First-principles data

| Compound | Symmetry | System | lab value | Functional | Remark | Conduction band minimum below the vacuum level [eV] |
|---|---|---|---|---|---|---|
| WSSe | - | sheet, under -1% of biaxial strain in its plane | - | LDA | doubtful | 3.57 |
| ordered MoS1.5Se0.5 | Pm | 2D slab, 4 layers | - | rVV10 | doubtful | 5.84 |
| GaAl2As3 | P3m1 | (11-20) slab, 4.0 Å film | - | PBEsol | - | 3.79 |
| gallium mononitride | - | (10-10) thin film, about 8 Å thick | - | PBE | - | 3.96 |
| B3 aluminium antimonide | - | (110) slab, 13.2 Å film | electron affinity 3.6 eV ((110) face, photoelectric threshold minus the band gap) | HSE06 | - | 3.97 |
| ordered In0.6Al0.4P0.8As0.2 | R3m | (11-20) slab, 4.0 Å film | - | PBEsol+D3(BJ) | - | 3.54 |
| ordered GaAs0.5Sb0.5 | P3m1 | (11-20) slab, 4.2 Å film | - | r2SCAN | - | 3.74 |
| stannic selenide | I-42d | (110) slab, 8.9 Å film | SnSe2 (P-3m1): electron affinity 5.18 eV (n-type) | PW91 | - | 4.91 |